HSE06 hybrid DFT predicts that ordered Ga0.5Al0.5P0.5Sb0.5 (Pmc21, no. 26) has a volume of 24.5 Å³/atom. vdW-DF-cx predicts that HfH2SeS (C2/m, no. 12) has a volume of 20.5 Å³/atom. HISS predicts that ordered In0.6Al0.4Sb0.6As0.4 (R3m, no. 160) (external pressure of 1.5 GPa) has a volume of 28.8 Å³/atom. DFT (PBEsol) gives Rb2SeCl4IBr (I4mm, no. 107) (+2.4% equibiaxial strain in (110)) a volume of 31.5 Å³/atom. DFT (PBEsol) predicts that Fr3CsPt2H4 (Amm2) (+1.5% biaxial strain in the (100) plane) has a volume of 26.4 Å³/atom. MACE-MPA-0 (machine-learned potential) predicts that ZnGeP2 (Pna21, no. 33) has a volume of 20.7 Å³/atom. Experiment gives ZnGeP2 (I-42d) a volume of 20.05 Å³/atom (diffraction). r2SCAN+SOC gives MoN (P63/mmc, no. 194) (+2.4% equibiaxial strain in (11-20)) a volume of 10.3 Å³/atom. Experimentally, unstrained MoN (P63mc) has a volume of 10.01 Å³/atom (diffraction). MACE-MPA-0 (machine-learned potential) gives HfSH2 (Pmn21, no. 31) a volume of 11.0 Å³/atom. r2SCAN+D3(BJ)-ATM gives ordered RbKSe0.5S0.5 (Pmn21, no. 31) a volume of 33.5 Å³/atom. r2SCAN meta-GGA predicts that NbRu2Ge (Fm-3m, no. 225) has a volume of 14.6 Å³/atom. HSEsol gives Ba2V3O9 (P21) (+0.75% uniaxial strain along [001]) a volume of 14.6 Å³/atom. As measured, unstrained Ba2V3O9 (P21) has a volume of 14.70 Å³/atom (diffraction). rVV10 predicts that Ge5SnS5Te (P3m1) (-1.2% biaxial strain in the (0001) plane) has a volume of 24.8 Å³/atom. DFT (PBEsol) predicts that AuAsO4 (C2/c) (remark: doubtful: it relaxed to a cell whose proportions differ from the given one's by over 8%) has a volume of 15.7 Å³/atom. DFT-LDA gives ScPd2Sb (I4/mmm, no. 139) a volume of 16.8 Å³/atom. DFT-LDA predicts that PtRh3 (Pm-3m, no. 221) has a volume of 13.6 Å³/atom. HSE06 hybrid DFT predicts that CrCuTe4 (P2/m, no. 10) (-3% equibiaxial strain in (100)) has a volume of 25.8 Å³/atom.